DFT results

Within PBE, TaCoNiAl (P4mm) is found to have a volume of 13.0 Å³/atom. monoclinic LaTi2SbO6 (Cm) (at 16 GPa) was studied in PBEsol, where its volume equals 11.2 Å³/atom. rhombohedral YLuSe2F2 (R-3m) (-0.8% biaxial strain in the (0001) plane) was studied in MACE-MPA-0 (machine-learned potential), where its volume equals 21.1 Å³/atom. Within PBE, trigonal Ti3Nb3Al2C4 (P-3m1) (+3% biaxial strain in the (10-10) plane) is found to have a volume of 13.8 Å³/atom. Mg2AsI (R3m) (-1.5% biaxial strain in the (0001) plane) was studied in PBE+D3(BJ), where its volume equals 30.1 Å³/atom. tetragonal In2NSb (P-4m2) was studied in PBEsol, where its volume equals 23.6 Å³/atom. Within PBE, orthorhombic VTiSi2 (Cmmm) is found to have a volume of 13.8 Å³/atom. Experiment gives unstrained WO3 (P4/nmm) a volume of 13.83 Å³/atom (diffraction). tetragonal tungsten trioxide (P4/nmm) (-1.5% biaxial strain in the (110) plane) was studied in PBEsol, where its volume equals 13.6 Å³/atom. Within PBEsol, monoclinic sodium aurate (NaAuO2) (C2/m) is found to have a volume of 13.4 Å³/atom. monoclinic W3MoS2Se6 (Pm) was studied in GFN1-xTB (tight binding), where its volume equals 18.5 Å³/atom. tetragonal CeLaFe2Ge2 (P4mm) was studied in PBEsol, where its volume equals 19.1 Å³/atom. In the lab, Ba2CaOsO6 (Fm-3m) at ambient pressure shows a volume of 14.60 Å³/atom (diffraction). Ba2CaOsO6 (Fm-3m) (at 3 GPa) was studied in PBE, where its volume equals 14.7 Å³/atom.